{"formula": "BeTe", "sg": "R-3m, #166", "xc": "r²SCAN+D3(BJ)", "remark": "doubtful: two programs disagree under rev-vdW-DF2", "c-axis lattice parameter [angstrom]": 20.82}
{"formula": "LiFeHf2O6", "sg": "R3, #146", "xc": "HSE", "remark": "doubtful: two programs disagree under PBEsol", "c-axis lattice parameter [angstrom]": 13.96}
{"formula": "As2Te2Se", "sg": "P21/m, #11", "xc": "r²SCAN", "remark": "doubtful", "c-axis lattice parameter [angstrom]": 12.73, "interaxial angle β in the conventional cell [°]": 91.19}
{"formula": "NaH2N", "sg": "P-421m, #113", "case": "-1% biaxial strain in the (001) plane", "xc": "HSE06+D3", "remark": "doubtful: two programs disagree under rVV10", "c-axis lattice parameter [angstrom]": 4.166}
{"formula": "AlBAs2", "sg": "P-4m2, #115", "case": "-1% biaxial strain in the (100) plane", "xc": "r²SCAN", "c-axis lattice parameter [angstrom]": 10.66, "density [g/cc]": 4.383, "avg. NN distance rNN [angstrom]": 2.230, "distance from arsenic to the closest atom in its first coordination shell [angstrom]": 2.141, "d_max from As to its first coordination shell [angstrom]": 2.394, "strain perpendicular to the (100) plane [%]": 0.489}
{"formula": "Ni2In-type MnCoGe", "case": "+2.4% biaxial strain in the (10-10) plane", "xc": "r²SCAN", "c-axis lattice parameter [angstrom]": 5.452, "density [g/cc]": 7.867, "avg. NN distance rNN [angstrom]": 2.444, "distance from germanium to the closest atom in its first coordination shell [angstrom]": 2.331, "d_max from Ge to its first coordination shell [angstrom]": 2.751, "strain perpendicular to the (10-10) plane [%]": -1.622, "experimental value": "unstrained MnCoGe (P63/mmc): a = 4.067, c = 5.284 Å (neutron diffraction)"}
{"formula": "Ta2Si", "sg": "I4/mcm, #140", "case": "+2.4% uniaxial strain along [100]", "xc": "r²SCAN", "c-axis lattice parameter [angstrom]": 5.017, "density [g/cc]": 13.36, "avg. NN distance rNN [angstrom]": 2.596, "distance from silicon to the closest atom in its first coordination shell [angstrom]": 2.509, "d_max from Si to its first coordination shell [angstrom]": 2.645, "mean lateral strain ε_lat [%]": -0.731, "experimental value": "unstrained Ta2Si (CuAl2 type, I4/mcm): a = 6.157, c = 5.04 Å; unstrained Ta2Si (tetragonal, I4/mcm): density = 13.54 g/cm³ (theoretical density)"}
{"formula": "rhombohedral Al4C3", "case": "-1.2% uniaxial strain along [11-20]", "xc": "r²SCAN", "c-axis lattice parameter [angstrom]": 24.95, "density [g/cc]": 3.009, "avg. NN distance rNN [angstrom]": 1.957, "distance from aluminum to the closest atom in its first coordination shell [angstrom]": 1.914, "d_max from Al to its first coordination shell [angstrom]": 2.182, "mean lateral strain ε_lat [%]": 0.257, "experimental value": "unstrained Al4C3 (R-3m): a = 3.33, c = 24.89 Å (X-ray diffraction); unstrained Al4C3 (hexagonal, R-3m): density = 2.95 g/cm³ (298 K)"}
{"formula": "Ni3N", "sg": "P6322", "case": "+1.2% biaxial strain in the (10-10) plane", "xc": "r²SCAN", "c-axis lattice parameter [angstrom]": 4.291, "density [g/cc]": 8.130, "avg. NN distance rNN [angstrom]": 1.865, "distance from nickel to the closest atom in its first coordination shell [angstrom]": 1.865, "d_max from Ni to its first coordination shell [angstrom]": 1.878, "strain perpendicular to the (10-10) plane [%]": -1.258, "experimental value": "unstrained Ni3N (P6322): a = 4.622, c = 4.306 Å; unstrained Ni3N (hexagonal, P6322): density = 7.66 g/cm³"}
{"formula": "Zr4GeSi", "sg": "I422", "case": "-1.5% biaxial strain in the (100) plane", "xc": "r²SCAN", "c-axis lattice parameter [angstrom]": 5.273, "density [g/cc]": 6.674, "avg. NN distance rNN [angstrom]": 2.758, "distance from silicon to the closest atom in its first coordination shell [angstrom]": 2.637, "d_max from Si to its first coordination shell [angstrom]": 2.837, "strain perpendicular to the (100) plane [%]": 0.916}
{"formula": "T′-phase La2CuO4", "case": "-2.25% biaxial strain in the (100) plane", "xc": "r²SCAN", "c-axis lattice parameter [angstrom]": 12.34, "density [g/cc]": 6.861, "avg. NN distance rNN [angstrom]": 2.191, "distance from lanthanum to the closest atom in its first coordination shell [angstrom]": 2.349, "d_max from La to its first coordination shell [angstrom]": 2.370, "strain perpendicular to the (100) plane [%]": 2.119, "experimental value": "unstrained La2CuO4 (Cmce): density = 7.03 g/cm³ (single crystal, annealed in N2); unstrained La2CuO4 (K2NiF4 type, I4/mmm): a = 3.79, c = 13.19 Å (oxygen excess delta, non-superconducting)"}
{"formula": "CaBiAsO6", "sg": "P312", "case": "-0.5% biaxial strain in the (11-20) plane", "xc": "r²SCAN", "c-axis lattice parameter [angstrom]": 5.001, "density [g/cc]": 5.953, "avg. NN distance rNN [angstrom]": 1.936, "distance from calcium to the closest atom in its first coordination shell [angstrom]": 2.387, "d_max from Ca to its first coordination shell [angstrom]": 2.396, "strain perpendicular to the (11-20) plane [%]": 0.367}
{"formula": "ordered In0.25Al0.75P0.25Sb0.75", "sg": "R3m, #160", "case": "-3% uniaxial strain along [11-20]", "xc": "HSE", "c-axis lattice parameter [angstrom]": 42.40, "density [g/cc]": 4.403, "avg. NN distance rNN [angstrom]": 2.559, "distance from phosphorus to the closest atom in its first coordination shell [angstrom]": 2.363, "d_max from P to its first coordination shell [angstrom]": 2.613, "mean lateral strain ε_lat [%]": 0.733}
{"formula": "ordered Sn0.75Ge0.25S0.5Se1.5", "sg": "P3m1, #156", "case": "-2.4% uniaxial strain along [1-100]", "xc": "r²SCAN+D3(BJ)", "c-axis lattice parameter [angstrom]": 24.70, "density [g/cc]": 5.493, "avg. NN distance rNN [angstrom]": 2.597, "distance from tin to the closest atom in its first coordination shell [angstrom]": 2.560, "d_max from Sn to its first coordination shell [angstrom]": 2.686, "mean lateral strain ε_lat [%]": 0.686}
{"formula": "LaRh2Si2N", "sg": "I4/mmm, #139", "case": "+1.5% biaxial strain in the (100) plane", "xc": "r²SCAN", "c-axis lattice parameter [angstrom]": 11.90, "density [g/cc]": 7.140, "avg. NN distance rNN [angstrom]": 2.130, "distance from lanthanum to the closest atom in its first coordination shell [angstrom]": 2.848, "d_max from La to its first coordination shell [angstrom]": 2.848, "strain perpendicular to the (100) plane [%]": -1.510}
{"formula": "tetragonal AgInS2", "case": "+1% uniaxial strain along [100]", "xc": "HSE", "c-axis lattice parameter [angstrom]": 11.30, "density [g/cc]": 4.789, "avg. NN distance rNN [angstrom]": 2.503, "distance from sulfur to the closest atom in its first coordination shell [angstrom]": 2.476, "d_max from S to its first coordination shell [angstrom]": 2.585, "mean lateral strain ε_lat [%]": -0.415, "experimental value": "unstrained AgInS2 (chalcopyrite, I-42d): density = 5 g/cm³ (X-ray); unstrained AgInS2 (chalcopyrite, L.T., I-42d): a = 5.828, c = 11.19 Å (298 K)"}
{"formula": "PdAuAgIn", "sg": "I-4m2, #119", "case": "-1.2% biaxial strain in the (100) plane", "xc": "r²SCAN", "c-axis lattice parameter [angstrom]": 7.702, "density [g/cc]": 12.63, "avg. NN distance rNN [angstrom]": 2.835, "distance from gold to the closest atom in its first coordination shell [angstrom]": 2.840, "d_max from Au to its first coordination shell [angstrom]": 2.998, "strain perpendicular to the (100) plane [%]": 1.885}
{"formula": "ordered Sc0.5Al0.5N", "sg": "R-3m, #166", "case": "-1.6% uniaxial strain along [11-20]", "xc": "r²SCAN", "c-axis lattice parameter [angstrom]": 14.80, "density [g/cc]": 4.251, "avg. NN distance rNN [angstrom]": 2.095, "distance from aluminum to the closest atom in its first coordination shell [angstrom]": 2.062, "d_max from Al to its first coordination shell [angstrom]": 2.111, "mean lateral strain ε_lat [%]": 0.356}
{"formula": "ordered Sn1.5Si1.5Pb", "sg": "P3m1, #156", "case": "+0.5% biaxial strain in the (10-10) plane", "xc": "r²SCAN", "c-axis lattice parameter [angstrom]": 14.59, "density [g/cc]": 5.770, "avg. NN distance rNN [angstrom]": 2.646, "distance from tin to the closest atom in its first coordination shell [angstrom]": 2.610, "d_max from Sn to its first coordination shell [angstrom]": 2.945, "strain perpendicular to the (10-10) plane [%]": -0.260}
{"formula": "RuCoGa2", "sg": "C2/m, #12", "xc": "r²SCAN", "c-axis lattice parameter [angstrom]": 2.975, "density [g/cc]": 9.866, "avg. NN distance rNN [angstrom]": 2.539, "average distance from Ru to its 8 nearest neighbors [angstrom]": 2.539}
{"formula": "BiGaF6", "sg": "R-3, #148", "case": "+1% biaxial strain in the (11-20) plane", "xc": "HSE", "c-axis lattice parameter [angstrom]": 14.53, "density [g/cc]": 4.846, "avg. NN distance rNN [angstrom]": 1.944, "distance from bismuth to the closest atom in its first coordination shell [angstrom]": 2.266, "d_max from Bi to its first coordination shell [angstrom]": 2.269, "strain perpendicular to the (11-20) plane [%]": 0.038}
{"formula": "Pd2Tl3", "sg": "P-3m1, #164", "case": "-1.6% biaxial strain in the (10-10) plane", "xc": "r²SCAN", "c-axis lattice parameter [angstrom]": 5.561, "density [g/cc]": 12.47, "avg. NN distance rNN [angstrom]": 2.783, "distance from palladium to the closest atom in its first coordination shell [angstrom]": 2.767, "d_max from Pd to its first coordination shell [angstrom]": 3.216, "strain perpendicular to the (10-10) plane [%]": 2.192}
{"formula": "Mg4HgZnTe6", "sg": "P3m1", "xc": "HSE", "remark": "doubtful: two programs disagree under PBEsol", "c-axis lattice parameter [angstrom]": 22.31}
{"formula": "Pd3Au", "sg": "I4/mmm, #139", "case": "-0.75% biaxial strain in the (100) plane", "xc": "r²SCAN", "c-axis lattice parameter [angstrom]": 7.861, "density [g/cc]": 13.82, "avg. NN distance rNN [angstrom]": 2.779, "distance from gold to the closest atom in its first coordination shell [angstrom]": 2.784, "d_max from Au to its first coordination shell [angstrom]": 2.810, "strain perpendicular to the (100) plane [%]": 1.256}